CHGNet 0.3.0 (machine-learned potential) predicts that SrCaNi₄F₁₂ [C2/m] (+2% isotropic strain within the (001) plane) has an average volume per atom of 14.0 Å³ per atom. SevenNet-0 (machine-learned potential) predicts that RuGe₄ [P3₁21] has an average volume per atom of 17.7 Å³ per atom. PBEsol gives cesium vanadium trichloride [P6₃/mmc] (+0.5% isotropic strain within the (0001) plane) (remark: doubtful: the run may have ended in a false, metastable or unconverged electronic or spin state) a magnetization M of 0.45 Bohr magnetons per atom. r2SCANh predicts that Cs₂CaMn₂Te₄ [C2/m] has a magnetization M of 0.00 Bohr magnetons per atom. PBEsol gives Zr₃Ir [Pm-3n] (same cell size and shape as Nb₃Ir) a near-Fermi-level density of states (DOS, window half-width ≈ 0.2 eV) of 0.959 states/eV per atom. r2SCANh predicts that BaSnCl₄ [P4/mmm] has a theoretical band gap of 3.50 eV. SevenNet-0 (machine-learned potential) predicts that β-digallium triselenide (+1% axial strain in the [010] direction) has a strain energy of 0.277 meV/atom and a tension-positive uniaxial stress of 0.338 GPa. SevenNet-0 (machine-learned potential) predicts that Cs₅KAs₂ [P-6m2] has a lowest ω_opt(Γ) (< 0 if imaginary) of 25.37 cm⁻¹. GAM predicts that scandium monotelluride [P6₃/mmc] (+2% isotropic strain within the (0001) plane) has an average volume per atom of 26.5 Å³ per atom. In the lab, unstrained ScTe (P63/mmc) shows a volume of 24.71 Å³/atom (293 K, diffraction). r2SCAN gives TiPt₃Li₂ [Cmmm] an average volume per atom of 13.8 Å³ per atom. HSE06 predicts that CaLa₂SnO₆ [R-3] has a theoretical direct band gap of 6.141 eV and a hole effective mass mh* harmonically averaged over directions of 1.240 m_0. vdW-DF-cx gives VHg [R-3m] (remark: not the ground state; doubtful: it includes the strain energy of another functional's geometry) a total-energy difference E − E_P21/m of 152.1 meV/atom. OFR2 predicts that Rh₂CoAl₃ [P4/mmm] has a near-Fermi-level density of states (DOS, window half-width ≈ 0.2 eV) of 0.256 states/eV per atom, an electron spin polarization in an energy window around EF of 36.74 % and a maximum spin magnetic moment on a single atom of 0.488 μB. r2SCAN gives Zr₂TiPd₂Ni₂As₄ [Pm] a d_min(Ni–first shell) of 2.363 Å and a longest center-to-vertex distance in the Ni coordination polyhedron of 2.856 Å. PBEsol gives Sr₅Ag [P4/mmm] a C33 of 24.46 GPa, a C44 of 12.85 GPa, a Poisson's ratio (Voigt–Reuss–Hill average) of 0.259, a longitudinal sound velocity vl (polycrystalline) of 2.883 km s⁻¹, a transverse sound velocity vt of the polycrystalline aggregate of 1.645 km s⁻¹ and a Debye temperature derived from elastic moduli of 154.9 K. PET-OMat-S+D3(BJ) (machine-learned potential) gives Cd₅Hg₃S₈ [P3m1] an average volume per atom of 25.5 Å³ per atom.